DFT results

Task: estimate the HSE06 result for Ba3P3O10Cl (space group Pca21).
Answer: cell length a 14.343 angstrom, cell length b 5.625 angstrom and lattice parameter c 14.250 angstrom
In experiments on it, a = 14.277, b = 5.597, c = 14.159 Å (293 K, diffraction, on the paper's own axes).

Task: estimate the vdW-DF-cx result for inverse spinel iron orthotitanate (space group Imma).
Answer: cell length a 5.785 angstrom, cell length b 5.975 angstrom and lattice parameter c 8.464 angstrom

Task: estimate the rVV10 result for ZrLa2S5 (space group Pnma).
Answer: cell length a 11.652 angstrom, cell length b 8.277 angstrom and lattice parameter c 7.493 angstrom
Experimentally, ZrLa2S5 (Pnma) has a = 11.478, b = 8.201, c = 7.38 Å (100 K, diffraction, on the paper's own axes).

Q: What does SCAN give for Cr5TlSe8 (space group C2/m)?
A: The cell length a is 18.934 angstrom, the cell length b is 3.657 angstrom, the lattice parameter c is 9.027 angstrom and the β angle is 105.43 degrees.
In the lab, it shows a = 18.699, b = 3.594, c = 8.942 Å (diffraction, on the paper's own axes).

Q: What does HSE06 give for orthorhombic lithium gallium selenide?
A: The cell length a is 6.887 angstrom, the cell length b is 8.281 angstrom and the lattice parameter c is 6.590 angstrom.
In the lab, it shows a = 6.832, b = 8.237, c = 6.535 Å (diffraction, on the paper's own axes).

Task: estimate the r²SCAN result for antimony arsenide (space group R3m).
Answer: cell length a 4.065 angstrom and lattice parameter c 11.190 angstrom
Experimentally, it has a = 4.066, c = 10.889 Å (single crystal, 295 K, single-crystal X-ray diffraction).

Q: What does LAK give for Ru4LaP12 (space group Im-3)?
A: The cell length a is 8.145 angstrom.
As measured, it has a = 8.056 Å (filled skutterudite).

Task: estimate the revTPSS result for trinickel tetrasulfide (space group Fd-3m).
Answer: cell length a 9.372 angstrom
As measured, it has a = 9.52 Å (spinel).

Q: What does optB86b-vdW give for L12 Cu3Pd (space group Pm-3m)?
A: The cell length a is 3.689 angstrom.
When it is measured, a = 3.65 Å (L1_2).

Q: What does AM05 give for HoPt3 (space group Pm-3m)?
A: The cell length a is 4.039 angstrom.
In experiments on it, a = 4.058 Å (ordered Cu3Au type).

Q: What does vdW-DF2 give for B2 AlSc?
A: The cell length a is 3.406 angstrom.
When AlSc (Pm-3m) is measured, a = 3.45 Å (CsCl type, 298 K).

Task: estimate the PBE0 result for A15 V3Ge.
Answer: cell length a 4.736 angstrom
In the lab, V3Ge (Pm-3n) shows a = 4.769 Å (beta-W type (A15), X-ray diffraction).

Q: What does LDA give for HfB2O5 (space group P21/c)?
A: The cell length a is 4.338 angstrom, the cell length b is 6.840 angstrom, the lattice parameter c is 8.888 angstrom and the β angle is 90.76 degrees.
In the lab, it shows a = 4.384, b = 6.905, c = 8.973 Å (X-ray diffraction, on the paper's own axes).

Task: estimate the HSE06+D3 result for full-Heusler TiRu2Si.
Answer: cell length a 5.863 angstrom
When TiRu2Si (Fm-3m) is measured, a = 5.96 Å (L2_1, powder, XRD Rietveld refinement).

Task: estimate the r2SCAN0 result for fluorite-type SrCl2 (space group Fm-3m).
Answer: cell length a 6.979 angstrom
Experiment gives SrCl2 (Fm-3m) a = 6.98 Å (C1 (fluorite or antifluorite type)).

Task: estimate the PBEsol result for TlAsSe2 (space group P21/c).
Answer: cell length a 6.162 angstrom, cell length b 23.445 angstrom, lattice parameter c 12.391 angstrom and β angle 109.67 degrees

Task: estimate the HSEsol result for Heusler AlVMn2.
Answer: cell length a 6.149 angstrom
As measured, it has a = 5.874 Å (L21, 298 K).

Q: What does SCAN give for molybdenum pentafluoride (space group C2/m)?
A: The cell length a is 9.489 angstrom, the cell length b is 14.135 angstrom, the lattice parameter c is 5.107 angstrom and the β angle is 97.22 degrees.
In the lab, it shows a = 9.65, b = 14.245, c = 5.31 Å (293 K, powder XRD, on the paper's own axes).

Q: What does revPBE+D3 give for NiB (space group Cmcm)?
A: The cell length a is 2.890 angstrom, the cell length b is 7.293 angstrom and the lattice parameter c is 2.942 angstrom.
Experiment gives NiB (Cmcm) a = 2.93 Å (oC8, on the paper's own axes).

Q: What does r²SCAN give for rock-salt titanium carbide (space group Fm-3m)?
A: The cell length a is 4.335 angstrom.
Experiment gives TiC (Fm-3m) a = 4.327 Å (NaCl type, 298 K).

Task: estimate the HSE06+D3 result for pyrochlore neodymium zirconate.
Answer: cell length a 10.608 angstrom
When it is measured, a = 10.623 Å (pyrochlore, powder XRD).

Q: What does PBEsol give for dithallium tritelluride (space group Cc)?
A: The cell length a is 11.781 angstrom, the cell length b is 6.624 angstrom, the lattice parameter c is 10.128 angstrom and the β angle is 122.37 degrees.

Q: What does SCAN give for Th3P4-type La3Te4?
A: The cell length a is 9.692 angstrom.
In the lab, it shows a = 9.628 Å (diffraction).

Q: What does PBE0 give for GaTi2 (space group P63/mmc)?
A: The cell length a is 4.519 angstrom and the lattice parameter c is 5.489 angstrom.
In the lab, GaTi2 (P63/mmc) shows a = 4.51, c = 5.5 Å (Ni2In type, approximate composition, X-ray diffraction).

Q: What does r2SCAN+rVV10 give for dhcp lanthanum (space group P63/mmc)?
A: The cell length a is 3.739 angstrom and the lattice parameter c is 11.895 angstrom.
Measurements on it find a = 3.77, c = 12.16 Å (α hcp).

Q: What does rev-vdW-DF2 give for CsGdCdSe3 (space group Cmcm)?
A: The cell length a is 4.291 angstrom, the cell length b is 15.808 angstrom and the lattice parameter c is 11.146 angstrom.
In the lab, it shows a = 4.278, b = 15.832, c = 11.155 Å (153 K, diffraction, on the paper's own axes).

Task: estimate the HSE06 result for lithium borohydride (space group Pnma).
Answer: cell length a 7.228 angstrom, cell length b 4.375 angstrom and lattice parameter c 6.565 angstrom

Task: estimate the vdW-DF3-opt2 result for Cu2PbO2 (space group C2/c).
Answer: cell length a 8.158 angstrom, cell length b 8.320 angstrom, lattice parameter c 6.077 angstrom and β angle 132.73 degrees
In experiments on Cu2PbO2 (C2/c), a = 8.223, b = 8.289, c = 6.015 Å (diffraction, on the paper's own axes).

Task: estimate the HSEsol result for KBiSe2 (space group R-3m).
Answer: cell length a 4.223 angstrom and lattice parameter c 22.891 angstrom
Experiment gives KBiSe2 (R-3m) a = 4.264, c = 23.029 Å (298 K, synchrotron powder diffraction).

Task: estimate the r2SCAN0 result for α-molybdenum disilicide.
Answer: cell length a 3.180 angstrom and lattice parameter c 7.770 angstrom
When it is measured, a = 3.2, c = 7.85 Å (tetragonal).

Q: What does r2SCANh give for antifluorite Be2B (space group Fm-3m)?
A: The cell length a is 4.566 angstrom.
As measured, it has a = 4.67 Å (cubic).

Task: estimate the SCAN result for Hg3Cs2S4 (space group Ibam).
Answer: cell length a 6.290 angstrom, cell length b 11.875 angstrom and lattice parameter c 14.401 angstrom
Experiment gives Hg3Cs2S4 (Ibam) a = 6.278, b = 11.601, c = 14.431 Å (293 K, diffraction, on the paper's own axes).